Computed values

Compound, Symmetry, Case, Functional, Remark, Result, experimental value
dinickel phosphide, I4/mcm, on the lattice of Ni2B, BEEF-vdW, -, average DOS within approximately ±0.2 eV of the Fermi level 0.322 states/eV per atom, -
VNb2Mn3, I4/mmm, on the lattice of TaNb2Mn3, DFT (r2SCAN), -, average DOS within approximately ±0.4 eV of the Fermi level 0.417 states/eV per atom, -
ordered Hf0.25Zr0.75Se3, Cm, -, HSE06+D3, -, atomic volume 24.1 Å³ per atom, -
SrAl2As2, R-3m, -, DFT-PBEsol, -, atomic volume 24.5 Å³ per atom, -
IrPtNi2Al4, I4mm, +3% uniaxial strain along [110], HSE12s+SOC, -, theoretical band-gap energy 0.00 eV, -
Ti3Ru5Al2, P4/mmm, on the lattice of Ti3Co5Al2, DFT-PBEsol, doubtful, average DOS within approximately ±0.2 eV of the Fermi level 0.404 states/eV per atom, -
MoIrCo3Ni3, P-4m2, -, v2-sregTM, -, average DOS within approximately ±0.2 eV of the Fermi level 1.050 states/eV per atom; spin polarisation near the Fermi level -23.49 %; highest spin moment of any atom 1.214 μB, -
RhGa2, Fm-3m, -, PET-OMat-S (machine-learned potential), without LO-TO splitting, highest Γ-point phonon frequency 172 cm-1, -
Fe6TlGe, P4/mmm, -, PET-OMat-S (machine-learned potential), -, enthalpy of formation 0.16 eV per atom, -
ordered Mg0.5Cd0.5Se, I-42d, -, DFT (r2SCAN), -, atomic volume 27.5 Å³ per atom, -
MnTiF6, Fm-3m, "-1.5% biaxial strain in the (111) plane, other dimensions held", hybrid DFT (HSE06), -, highest spin moment of any atom 4.197 μB, -
MoCrIr6, P4/mmm, -4.5% uniaxial strain along [100], PET-OMat-S (machine-learned potential), -, atomic volume 14.0 Å³ per atom, -
TaWSi2, R-3m, -, DFT (r2SCAN), -, "mass density 10.76 g/cm3; mean distance to the closest neighbouring atom 2.516 angstrom; unit-cell parameter a 3.594 angstrom; c 17.42 angstrom; ⟨d_NN⟩ (W site, 6-fold coordination) 2.499 angstrom", -
LaScOSe2, P4/nmm, -, MACE-MPA-0 (machine-learned potential), -, atomic volume 22.3 Å³ per atom, -
La2NiIn4Ge2, I4/mmm, -, MACE-MPA-0 (machine-learned potential), -, arithmetic mean of the Voigt and Reuss shear moduli 32.94 GPa; Young's modulus (Voigt–Reuss–Hill average) 84.54 GPa; elastic stiffness c11 107.9 GPa; elastic stiffness c12 45.93 GPa; elastic stiffness c13 39.11 GPa; elastic stiffness c33 120.4 GPa, -
Au2SbSe, R-3m, -, PET-MAD-S 1.6 (machine-learned potential), -, bulk modulus B 90 GPa, -
C8H12O4, P-1, -, PBEsol+D3(BJ), -, atomic volume 7.6 Å³ per atom, "volume = 8.54 Å³/atom (298 K, diffraction)"
NbRu8, I4/mmm, -, GFN1-xTB (tight binding), -, atomic volume 14.3 Å³ per atom, -
wurtzite aluminum arsenide, P63mc, -2% uniaxial strain along [0001], rSCAN, -, "orientationally averaged effective hole mass (harmonic average) 0.302 m0; strain energy 4.348 meV/atom; σ (uniaxial, tension positive) -3.038 GPa", -
Pb3CdSe4, P4/mmm, -1% biaxial strain in the (100) plane, DFT-PBEsol, -, atomic volume 26.7 Å³ per atom, -
potassium hexafluororhenate(IV), P-3m1, -, hybrid DFT (HSE06), -, magnetic moment 0.33 μB per atom, -
lanthanum fluoride, P63/mmc, -, DFT (LDA), -, median optical excitation energy 11.35 eV, -
Hf4Mo3, R-3m, -, AM05, -, average DOS within approximately ±0.2 eV of the Fermi level 1.301 states/eV per atom, -
Cu3In2Sb, P4/mmm, -, AM05, -, atomic volume 17.3 Å³ per atom, -